When ZrPtAu7 (Imm2, #44) is calculated with r²SCAN (remark: doubtful: two programs disagree under PBEsol), the lattice parameter c is 8.807 angstrom.
We ran r²SCAN on Pd2Sn3 (P63/mmc, #194) (biaxially strained by -1.5% in the (10-10) plane) and found that its lattice parameter c is 12.93 angstrom, its D_calc is 8.890 g/cm3, its mean NN distance is 2.722 angstrom, its shortest Sn–X distance (X in the first shell) is 2.688 angstrom, its longest Sn–neighbour distance in the first coordination sphere is 3.496 angstrom and its lattice strain Δd/d0 of the (10-10) planes is 1.809 %.
We ran r²SCAN on Ba2LuWO6 (P4/mmm, #123) (ε_[100] = +1%, uniaxial) and found that its lattice parameter c is 8.261 angstrom, its D_calc is 8.213 g/cm3, its mean NN distance is 2.195 angstrom, its shortest Ba–X distance (X in the first shell) is 2.892 angstrom, its longest Ba–neighbour distance in the first coordination sphere is 3.017 angstrom and its mean lateral strain ε_lat is -0.228 %.
We ran r2SCAN+D3(BJ) on C10H6O6 (C2/c, #15) (remark: doubtful) and found that its lattice parameter c is 10.07 angstrom and its shortest O–X distance (X in the first shell) is 1.010 angstrom. In experiments on it, a = 13.226, b = 6.747, c = 10.358 Å (296 K, X-ray diffraction, on the paper's own axes).